Simulation summary

When an ultrathin sheet of BiSbTe3 is calculated with PBE, the electron affinity χ is 4.4 eV.

When a (10-10)-oriented Li5Mg surface in P-62m (thickness t = 9.1 Å) is calculated with PBE, the E_vac − E_F is 3.0 eV.

When the (100) face of permingeatite (Cu3SbSe4) (thickness t = 14.3 Å) is calculated with r²SCAN, the theoretical VBM–CBM gap is 0.0 eV. In the lab, bulk Cu3SbSe4 (I-42m) shows a band gap of 0.31 eV.

When a sheet of CdI2-type MgI2 in P-3m1 (3 layers) is calculated with LDA, the ionization potential is 6.7 eV.

When a neutral Mg vacancy (site 2 of 4) in Mg4ZnCdO6 in Pm (24-atom cell) is calculated with PBE+D3(BJ), the total spin magnetic moment of the cell is 2 μB and the highest spin magnetic moment among all atomic sites is 0.310 μB.

When Ni6GeSi in P4/mmm is calculated with PBE, the volume per atom is 11 A^3/atom.

We ran PBEsol on K2AgAuO4 in P-1 (remark: doubtful: the gap is so narrow that the bands may be inverted) and found that its hole effective mass m_h* harmonically averaged over directions is 1.450 m_0.

We ran PBE+D3(BJ) on an ultrathin sheet of ordered W0.5Mo0.5SeTe in Pmn2_1 (2-layer-thick film) and found that its cleaving energy is 0.5 J m-2.

We ran r²SCAN on V substituting for Si in Ge2SiN4 in I-42d (1 in 4) and found that its total spin magnetic moment of the cell is 0.999 μB and its highest spin magnetic moment among all atomic sites is 0.963 μB.

We ran r²SCAN on a (11-20)-oriented WC-type MoP surface (thickness t = 9.6 Å) and found that its E_vac − E_F is 4.6 eV.

We ran LDA on ordered HfS0.5Se0.5Te in Cm and found that its density of states N(E) averaged over approximately E_F ± 0.4 eV is 0.192 states/eV per atom.

We ran PBEsol on zircon-type LuAsO4 and found that its unit-cell parameter a is 6.956 Å and its cell length c is 6.222 Å. Experimentally, LuAsO4 (I41/amd) has a = 6.952, c = 6.23 Å (zircon).

When the (11-20) surface of In3NPAs in P3m1 (4.0 Å film) is calculated with r2SCAN+rVV10, the ionization potential is 5.6 eV.

When CaCu2Si2 in I4/mmm is calculated with PBE, the unit-cell parameter a is 4.066 Å, the cell length c is 9.882 Å, the density ρ is 4.540 g/cm3, the average nearest-neighbour interatomic distance is 2.534 Å and the smallest interatomic separation is 2.375 Å. As measured, it has a = 4.04, c = 10 Å (diffraction).

When NbWSSe3 in P3m1 is calculated with PBE (remark: doubtful), the density of states N(E) averaged over approximately E_F ± 0.4 eV is 0.408 states/eV per atom.

We ran PBE+D3(BJ) on a (11-20)-oriented ordered Mg0.5Cd0.5S0.5Te0.5 surface in P3m1 (thickness t = 8.6 Å) and found that its electron affinity χ is 3.9 eV.